First-principles data

compound & space group & system & theory & remark & theoretical band gap Eg [eV] & experimental value \\
\hline
Ni₂InSb & Pmn2₁ & -1.5% uniaxial strain along [001] & DFT (PBEsol) & - & 0.0 & - \\
Na2ZnSe2 & Ibam & - & HSE06@PBE & - & 2.7 & band gap 2.9 eV (powder, diffuse reflectance) \\
CuSnO₂ & P4/nmm & - & vdW-DF-cx & - & 0.0 & - \\
Cs₃SbAsBr₉ & P3m1 & on the lattice of Cs3SbAsI9 & DFT (PBE) & - & 2.3 & - \\
HfSSe & P3m1 & +4.5% uniaxial strain along [0001] & optB88-vdW & - & 0.8 & - \\
LaLuO₃ & P2₁/m & +1% biaxial strain in the (001) plane & DFT (PBE) & - & 3.9 & LaLuO3 (Pnma): optical gap 5.6 eV (at an unstated temperature, on a single crystal) \\
GaN & P6₃/mmc & - & HSE06@PBE & - & 2.3 & GaN (phase not stated): band gap 3.5 eV (300 K, direct, approximate) \\
Ba₃GeTe₄ & Pm-3m & - & HSE06@PBE & doubtful: the k-mesh, or the interpolation on it, may be too coarse & 1.0 & - \\